Simulation summary

At the HSE06 level, Ti2Zr4B3C [C2, No. 5] shows a min. optical phonon freq. at Γ (imag. as negative) of 160.5 cm⁻¹.

At the mBEEF level, VCo3Al2 [P4/mmm, No. 123] shows a calculated Eg of 0.00 eV.

At the r²SCAN+D3(BJ)-ATM level, V3B4 [Immm, No. 71] shows a cell volume per atom of 8.4 A^3/atom. Experimentally, V3B4 (Immm) has a volume of 8.62 Å³/atom (295 K, diffraction).

At the PET-MAD-S 1.6 (machine-learned potential) level, A15 V3Si [Pm-3n] (-3% uniaxial strain along [110]) (remark: without LO-TO splitting) shows a highest-frequency Γ mode without LO–TO splitting of 382 cm⁻¹.

At the PBEsol level, SrH2PbO2BrCl [Cm, No. 8] shows a bulk modulus B0 of 29 GPa.

According to HSE06, In4AlPAs4 [Imm2] (at 4.5 GPa) has a calculated minimum direct band gap of 1.328 eV.

At the PBEsol level, Nb6ReAl [Pm-3, No. 200] shows a Poisson's ratio from the Hill-averaged bulk and shear moduli of 0.326, a longitudinal wave velocity of the polycrystalline aggregate of 5.708 km s⁻¹, a polycrystalline transverse sound velocity of 2.899 km s⁻¹ and a ΘD (elastic) of 377.0 K.

At the M06-SX level, Al3B2As5 [R3m, No. 160] (using the Ga3B2As5 cell parameters) shows a calculated minimum direct band gap of 1.396 eV.